{"compound": "NiSi2", "space_group": "Fm-3m", "system": "at 2 GPa", "method": "PET-OMAD-S (machine-learned potential)", "average volume per atom [Å³ per atom]": 12.9, "observed": "NiSi2 (Fm-3m) at ambient pressure: volume = 13.17 Å³/atom (diffraction)"}
{"compound": "rhombohedral yttrium oxide fluoride", "space_group": "R-3m, #166", "system": "10 GPa", "method": "PBEsol", "average volume per atom [Å³ per atom]": 12.0, "observed": "YOF (R-3m) at ambient pressure: volume = 13.10 Å³/atom (diffraction)"}
{"compound": "RhPtNiAl3", "space_group": "P4mm, #99", "method": "r²SCAN", "average volume per atom [Å³ per atom]": 13.1}
{"compound": "hexagonal trisodium antimonide", "space_group": "P63/mmc, #194", "method": "LDA", "average volume per atom [Å³ per atom]": 27.2, "observed": "volume = 29.48 Å³/atom (diffraction)"}
{"compound": "rock-salt tantalum monocarbide", "space_group": "Fm-3m, #225", "system": "+0.8% (001) biaxial strain", "method": "MACE-MPA-0 (machine-learned potential)", "average volume per atom [Å³ per atom]": 11.3, "observed": "unstrained TaC (Fm-3m): volume = 11.04 Å³/atom (diffraction)"}
{"compound": "VPd2", "space_group": "Immm", "method": "PBEsol", "average volume per atom [Å³ per atom]": 13.9, "observed": "volume = 14.18 Å³/atom (diffraction)"}
{"compound": "zinc silicon nitride", "space_group": "P3m1, #156", "system": "+1% (0001) biaxial strain", "method": "PBE+D3(BJ)", "average volume per atom [Å³ per atom]": 10.7}
{"compound": "D022 titanium trialuminide", "system": "+1.5% (001) biaxial strain", "method": "LDA", "average volume per atom [Å³ per atom]": 15.6}
{"compound": "AlTaCN", "space_group": "P3m1, #156", "method": "PET-MAD-S 1.6 (machine-learned potential)", "average volume per atom [Å³ per atom]": 12.5}
{"compound": "Nowotny–Juza lithium zinc phosphide", "system": "4 GPa", "method": "PBEsol+D3(BJ)", "average volume per atom [Å³ per atom]": 14.0, "observed": "LiZnP (F-43m) at ambient pressure: volume = 16.08 Å³/atom (diffraction)"}
{"compound": "zinc-blende carborundum", "system": "10 GPa", "method": "PET-MAD-S 1.6 (machine-learned potential)", "average volume per atom [Å³ per atom]": 9.9, "observed": "SiC (F-43m) at ambient pressure: volume = 10.35 Å³/atom (diffraction)"}
{"compound": "dolomite CaMgC2O6", "space_group": "R-3, #148", "system": "4 GPa", "method": "PBE", "average volume per atom [Å³ per atom]": 10.6, "observed": "CaMgC2O6 (R-3) at ambient pressure: volume = 10.69 Å³/atom (diffraction)"}
{"compound": "MgO", "space_group": "Fm-3m", "system": "at 3 GPa", "method": "PET-OMat-S+D3(BJ) (machine-learned potential)", "average volume per atom [Å³ per atom]": 9.2, "observed": "MgO (Fm-3m) at ambient pressure: volume = 9.35 Å³/atom (300 K, diffraction)"}
{"compound": "InBN2", "space_group": "P-4m2, #115", "method": "LDA", "average volume per atom [Å³ per atom]": 9.6}
{"compound": "BAl3As4", "space_group": "R3m, #160", "method": "PET-OMAD-S (machine-learned potential)", "average volume per atom [Å³ per atom]": 20.6}
{"compound": "Mg3PbS4", "space_group": "Pm-3m", "method": "r²SCAN", "average volume per atom [Å³ per atom]": 20.4}